## Ta5Mo4 (space group I4/mmm), (100) surface, 19.3 Å film
EAM (force field) results
γ_surf: 2.39 J m-2

## In₈N₃P₂As₃ (space group Pm)
HISS results
calculated energy separation between the highest filled and lowest empty states: 0.051 eV

## aluminum tetraoxycarbide (Al₄CO₄) (space group Cmc2₁), Ge_O defect (site 2 of 3), 1/16 substitution
RS-DDH results
calculated energy separation between the highest filled and lowest empty states: 1.498 eV

## θ-tantalum nitride (space group P-6m2), As_N defect, 1/18 substitution
hybrid DFT (HSE06) results
remark: doubtful: it includes the strain energy of another functional's geometry
energy of substitution: 5.20 eV

## BaIrRhB₂ (space group I-4m2), P_B defect, 1/10 substitution
r2SCAN+SOC results
remark: doubtful: it includes the strain energy of another functional's geometry
energy of substitution: -1.17 eV

## Au₅Cu₇ (space group C2/m), neutral V_Cu defect (site 1 of 4), supercell size: 36 atoms, chemical potential limit: Cu-rich
DFT-PBEsol results
ΔEf: 0.83 eV

## ZrTiCSe (space group P6₃mc), Si_C defect, 1/8 substitution
HISS results
mean density of states in a window of roughly ±0.4 eV centred on EF: 0.230 states/eV per atom

## RhPt₂Sn₄ (space group R-3m)
PET-OMAD-S (machine-learned potential) results
bulk modulus B: 120 GPa

## ordered PbS₀.₄Se₀.₆ (space group Immm), (1 0 0) surface plane, d_slab = 8.5 Å
DFT (r2SCAN) results
calculated bandgap energy: 1.46 eV

## V₄Rh₅ (space group I4/mmm), (1 1 0) surface plane, d_slab = 11.3 Å
DFT (r2SCAN) results
γ_surf: 2.67 J m-2

## EuMg₂H₆ (space group P4/mmm), neutral Eu_Mg defect, 36-site supercell
DFT-PBEsol results
maximum host-atom displacement: 0.982 Å

## Ca₂LaZn₂Ga₂ (space group R-3m), (11-20) surface plane, d_slab = 11.1 Å
DFT (r2SCAN) results
calculated bandgap energy: 0.00 eV

## CsVSe2 (space group C2/c), (001) surface, 8.0 Å film
r2SCAN+rVV10 results
net magnetization: 0.50 μB per atom

## HfMnIr₂Co₂Al₂ (space group P-4m2)
DFT (r2SCAN) results
mean density of states in a window of roughly ±0.4 eV centred on EF: 0.235 states/eV per atom
electron spin polarization in an energy window around EF: 50.93 %
largest atomic spin magnetic moment: 3.410 Bohr magnetons

## LaMoO₄ (space group C2/c), (0 1 0) surface plane, d_slab = 17.2 Å
DFT-PBEsol results
work function: 3.44 eV

## Zr₁₈Mo₆PdRh₁₁ (space group P-31m)
DFT-PBEsol results
mean density of states in a window of roughly ±0.4 eV centred on EF: 0.603 states/eV per atom

## hcp indium
hybrid DFT (HSE06) results
volume per atom: 26.9 Å³ per atom
expt.: In (I4/mmm): volume = 26.02 Å³/atom (diffraction)

## Zr₃Nb₂N₅ (space group C2/m), (1 0 0) surface plane, d_slab = 13.8 Å
HSE12 results
work function: 4.74 eV

## NbWMo2Te8 (space group P-6m2), Se substituting for Te (site 1 of 4), 1 in 32
r2SCAN+rVV10 results
remark: doubtful: the cells may differ in a second way, such as a distortion that only some of them made, so their differences needn't come from the stated change
mean density of states in a window of roughly ±0.4 eV centred on EF: 0.305 states/eV per atom

## Ba₄AuAg₂ (space group C2/m), (1 1 0) surface plane, d_slab = 13.8 Å
r2SCAN-L results
work function: 2.35 eV

## ordered In₁.₅Ga₁.₅Se₄ (space group R-3m), Cl_Se defect (next to 2 Ga and 2 In), 1/16 substitution
DFT (r2SCAN) results
energy of substitution: -0.13 eV

## ScBiFe2O6 (space group Amm2), neutral Sc-on-Fe antisite, 30-atom cell
DSH results
remark: not the ground state
calculated largest energy gap near the Fermi level: 4.396 eV
calculated energy separation between the highest filled and lowest empty states: 4.396 eV
net spin magnetization integrated over the cell: 25 Bohr magnetons
largest atomic spin magnetic moment: 4.208 Bohr magnetons

## Sr₂Ca₆Ir (space group Fm-3m), (1 1 1) surface plane, d_slab = 19.5 Å
DFT-PBEsol results
γ_surf: 0.40 J m-2

## FeIn2S4 (space group I-42m), (101) surface, 4.9 Å film
DFT-PBEsol results
nearest-neighbor distance averaged over all atoms: 2.329 Å
extent of the slab's atomic coordinates along the surface normal: 3.459 Å
minimum atomic pair distance r_min: 2.284 Å

## CaAuCuGe2 (space group I-4m2), (100) surface, 8.5 Å film
DFT-PBEsol results
work function: 4.19 eV

## TaVPt₆ (space group P4/mmm), neutral Ta_Pt defect (next to 8 Pt and 4 V), 32-site supercell
DFT (r2SCAN) results
average outward breathing displacement of the defect's nearest neighbours: 0.001 Å
maximum host-atom displacement: 0.054 Å

## SbPbF₇ (space group P-1), In_Pb defect, 1/4 substitution
DFT (r2SCAN) results
remark: doubtful: it includes the strain energy of another functional's geometry
energy of substitution: 1.57 eV

## Al₇P₃As₄ (space group R3m), neutral V_Al defect (site 5 of 7), 42-site supercell
PBEsol+SOC results
remark: doubtful: the moment doesn't fit the electron count, so bands are partly filled on this k-mesh
net spin magnetization integrated over the cell: 1.496 Bohr magnetons
largest atomic spin magnetic moment: 0.218 Bohr magnetons
maximum magnitude of the site-projected orbital moment: 0.001 Bohr magnetons

## ZrTi3B2 (space group Cm)
SevenNet-l3i5 (machine-learned potential) results
volume per atom: 14.0 Å³ per atom

## PtPdAgB (space group R3m)
hybrid DFT (HSE06) results
mean density of states in a window of roughly ±0.2 eV centred on EF: 0.171 states/eV per atom
average Fermi velocity: 9.140 10⁵ m/s

## TaTcIrAl (space group F-43m)
PET-OMat-S (machine-learned potential) results
remark: without LO-TO splitting
highest-frequency Γ mode without LO–TO splitting: 293 cm⁻¹

## Ti₉Ge₂Te₁₆ (space group R3m), well-separated dopants
OFR2 results
mean density of states in a window of roughly ±0.4 eV centred on EF: 0.523 states/eV per atom